Calculated properties

AgCNS (space group Pnnm), -1.5% biaxial strain in the (001) plane / EV93 / calculated electronic band gap 2.77 eV; vs experiment: AgCNS (C2/c): band gap = 3.4 eV (powder, nanostructure, diffuse reflectance)
Al$_4$Lu$_3$Y (space group Im$\bar{3}$m, no. 229) / HSE06 / calculated electronic band gap 0.00 eV
As$_2$STe$_2$ (space group R$\bar{3}$m, no. 166), under 2 GPa / ωB97X / calculated electronic band gap 4.80 eV
Ba$_2$Cl$_2$MgS$_2$ (space group I4/mmm, no. 139) / r2SCAN0 / calculated electronic band gap 4.50 eV
Li$_3$N (space group Pm$\bar{3}$m, no. 221) / HSE06 / calculated electronic band gap 1.72 eV; vs experiment: Li3N (P6/mmm): band gap = 2.2 eV (300 K)
Ca$_3$NaZn$_2$ (space group P4mm, no. 99), constrained to the SrCa$_3$Zn$_2$ lattice / LDA (VWN) / calculated electronic band gap 0.00 eV
Co$_2$P$_2$SSe (space group P2$_1$, no. 4) / HSE06 / calculated electronic band gap 1.84 eV
TiVGe2Si2 (space group C2) / HSEsol / calculated electronic band gap 0.00 eV